First-principles data

Compound, Space group, System, Theory, Atomic volume [Å³/atom], expt.
Bi2Sr3Se6, Cmcm, -, DFT-r2SCAN, 30, -
Cu7KP16, P1, -, DFT-r2SCAN, 18, -
InV3O9, C2/c, -, r2SCAN+rVV10, 16, -
Ca8Pt7CF48, R-3, -, r2SCAN0, 14, -
Ir2Y2Si, C2/c, -, DFT-r2SCAN, 20, -
Mg2Ge3O8, C2/m, -, DFT-HSE06, 10, -
Ti8Zr8Sb8O, Cm, spin-unpolarized, DFT-r2SCAN, 20, -
Zr5Tm, P-62m, -, DFT-r2SCAN, 24, -
Ti3H2, Immm, -, DFT-r2SCAN, 11, -
Zr15CuO32, P1, -, DFT-r2SCAN, 11, -
In26RuN27, F-43m, -, DFT-HSE06, 15, -
Mn2FeCr3O8, R-3m, -, r2SCAN+U, 11, -
cubic perovskite Rh3ScB, -, -, DFT-r2SCAN, 14, volume 13.56 Å³/atom (diffraction)
Zr8O8TeSe7, R3, -, r2SCANh, 17, -
ZrSbH, P4/nmm, -, DFT-r2SCAN, 16, -
GaCo3Zr2, P6_3/mmc, -, DFT-r2SCAN, 15, -